{"formula": "PbCu2SiS4", "sg": "No. 154", "case": "(0001) face", "xc": "r²SCAN", "r2SCAN-calculated energy of nondissociative adsorption of H2 [eV]": -0.18}
{"formula": "Ti5Al2C3", "sg": "No. 166", "case": "Cl in an interstitial position", "xc": "r²SCAN", "interstitial chlorine binding energy [eV]": -0.94, "relaxation volume of one Cl interstitial [Å³]": 13.9, "change in the cell's net magnetic moment due to a single chlorine interstitial [Bohr magnetons]": 0.00}
{"formula": "Ag2BiO3", "sg": "Pnn2", "xc": "r2SCAN+rVV10", "density ρ [g/cc]": 8.74, "decomposition energy ΔE_d (compound minus competing phases) [meV atom⁻¹]": -4, "cohesion energy [eV atom⁻¹]": 3.58}
{"formula": "BaGa2As2", "sg": "No. 14", "xc": "HSE06", "calculated band-gap energy [eV]": 1.72}
{"formula": "Zr3SnO8", "sg": "No. 215", "case": "(111) face", "xc": "r²SCAN", "remark": "from the mean of two faces 0.3 eV apart; about 0.6 eV more on a face of like energy", "semilocal electron affinity χ = E_vac − E_C [eV]": 2.79, "semilocal ionization energy [eV]": 7.42}
{"formula": "silver metatitanate", "sg": "No. 15", "xc": "HSE06", "calculated minimum direct band gap [eV]": 2.69, "calculated band gap with SOC [eV]": 2.61}
{"formula": "PrOS", "sg": "No. 64", "case": "gap: HSE06, wavelength: 589, thickness: 500", "xc": "an independent-particle absorption spectrum (r2SCAN, shifted to HSE06's gap)", "remark": "4f levels left out", "calculated offset of the absorption edge above E_g [eV]": 0.73, "refractive index n (λ = 589 nm)": 2.37, "birefringence (λ = 589 nm)": 0.273}
{"formula": "copper cadmium germanium sulfide", "sg": "No. 7", "xc": "r²SCAN", "mean atomic volume [A^3/atom]": 19.8, "expt.": "Cu2CdGeS4 (Pmn21): volume = 19.85 Å³/atom (diffraction)"}
{"formula": "Sr2SnS4", "sg": "Ama2", "xc": "HSE06", "calculated band-gap energy [eV]": 3.59}
{"formula": "La3SbS6", "sg": "No. 36", "xc": "a fit to the RPA's screening (on r2SCAN's bands)", "range-separation parameter μ [Å⁻¹]": 1.24}
{"formula": "chalcopyrite MgSnP2", "xc": "r²SCAN", "magnetic moment per atom [μ_B/atom]": 0.00}
{"formula": "Cu7Ag", "sg": "Fm-3m", "case": "(111) surface", "xc": "r²SCAN", "r2SCAN-calculated energy of nondissociative adsorption of H2O [eV]": -0.32}
{"formula": "Co4RuAl", "sg": "No. 12", "case": "(11-2) face", "xc": "r²SCAN", "electron work function [eV]": 4.81}
{"formula": "Ca2Pd2Sb", "sg": "No. 43", "xc": "r²SCAN", "mean atomic volume [A^3/atom]": 23.1}
{"formula": "PrNiGe2", "sg": "No. 63", "case": "(131) face, no spin", "xc": "r²SCAN", "electron work function [eV]": 3.86}
{"formula": "Ba2PdZn", "sg": "No. 160", "xc": "r2SCAN+rVV10", "density ρ [g/cc]": 5.00, "cohesion energy [eV atom⁻¹]": 3.07}
{"formula": "AlB2-type titanium diboride", "sg": "No. 191", "case": "(10-11) face", "xc": "the study of adsorption in BEEF-vdW (on RPBE's structures)", "σ(E_ads) of CO from the BEEF-vdW ensemble [eV]": 0.17}
{"formula": "monoclinic FeAsO4", "sg": "P21/c", "xc": "r2SCAN+U", "largest local moment [Bohr magnetons]": 3.90, "magnetization [T]": 0.00, "energy by which FM order is favored over the best competing order [meV per magnetic atom]": -34, "expt.": "ordered moment = 4.01 μB (for Fe, 4.2 K, time-of-flight neutron powder diffraction)"}
{"formula": "As2SeS2", "sg": "No. 166", "xc": "optB86b-vdW", "magnetic moment per atom [μ_B/atom]": 0.00}
{"formula": "Mg8Hg7Zn16GeS32", "sg": "No. 111", "xc": "r2SCANh", "mean atomic volume [A^3/atom]": 21.8}
{"formula": "BaPtBi", "sg": "No. 62", "case": "(101) face", "xc": "r2SCAN+rVV10", "surface energy [J/m2]": 0.61}
{"formula": "L11 PtCu", "sg": "No. 166", "xc": "r²SCAN", "magnetic moment per atom [μ_B/atom]": 0.00}
{"formula": "CuSi15B8P8", "sg": "C2", "xc": "r²SCAN", "formation energy per atom [eV atom⁻¹]": -0.13}
{"formula": "Sr7CdAl12O24Se2", "sg": "No. 160", "case": "(12-32) face", "xc": "r²SCAN", "surface energy [J/m2]": 1.29}
{"formula": "In4SnTe7", "sg": "Pmn21", "xc": "r2SCAN+rVV10", "density ρ [g/cc]": 5.40, "decomposition energy ΔE_d (compound minus competing phases) [meV atom⁻¹]": 37, "cohesion energy [eV atom⁻¹]": 2.99}
{"formula": "CuIn2AsS2", "sg": "No. 119", "xc": "HSE06", "calculated minimum direct band gap [eV]": 0.67, "calculated band gap with SOC [eV]": 0.66}
{"formula": "Sr6YCr(BO3)6", "sg": "R-3", "xc": "HSE06", "calculated band-gap energy [eV]": 5.41}
{"formula": "hexagonal trinickel nitride", "case": "Cu in an interstitial position", "xc": "r²SCAN", "interstitial copper binding energy [eV]": -3.06, "relaxation volume of one Cu interstitial [Å³]": 17.7, "change in the cell's net magnetic moment due to a single copper interstitial [Bohr magnetons]": 0.00}
{"formula": "Sr2AgGe3", "sg": "No. 69", "case": "(011) face", "xc": "r²SCAN", "electron work function [eV]": 2.37}
{"formula": "KMgAsO4", "sg": "R-3", "xc": "HSE06", "calculated band-gap energy [eV]": 5.80}
{"formula": "Cu2ZnSnSe3S", "sg": "No. 1", "xc": "r²SCAN", "magnetic moment per atom [μ_B/atom]": 0.00}
{"formula": "phenacite-type trigermanium tetranitride", "xc": "r²SCAN", "density ρ [g/cc]": 5.24, "decomposition energy ΔE_d (compound minus competing phases) [meV atom⁻¹]": -129, "cohesion energy [eV atom⁻¹]": 4.52, "expt.": "Ge3N4 (hexagonal): density = 5.25 g/cm³ (powder, 298 K)"}